First-principles data

2H-molybdenum ditelluride; HSE06; calculated E_g (direct) 1.397 eV; orientationally averaged effective hole mass (harmonic average) 1.194 m₀ [lab value: smallest direct gap = 1.03 eV (room-temperature photoluminescence)]
zinc-blende beryllium sulfide (F-43m, no. 216), (111) biaxial strain, ε_∥ = +1.5%, ε_⊥ = 0; mBJ; calculated E_g (direct) 6.676 eV
SrPbOSe2 (Pnma, no. 62); HSE06 (remark: doubtful: the gap is so narrow that the bands may be crossed or inverted); calculated E_g (direct) 0.090 eV
C4Br4S3 (P-1, no. 2), same cell size and shape as C4Cl4S3; PBEsol+D3(BJ); calculated E_g (direct) 0.938 eV
Na8Mo2N4SO3 (P1), at 7.5 GPa; HSE06; calculated E_g (direct) 3.774 eV
C8H4P2 (P21/c, no. 14); r2SCAN+D3(BJ) (remark: doubtful: it relaxed to a cell whose proportions differ from the given one's by over 8%); calculated E_g (direct) 2.021 eV
LiH4PCO3 (P21/c, no. 14), uniaxially strained by -2.4% along [010]; rVV10; calculated E_g (direct) 5.742 eV
C16F8I2 (P21/c, no. 14); PBEsol+D3; calculated E_g (direct) 2.165 eV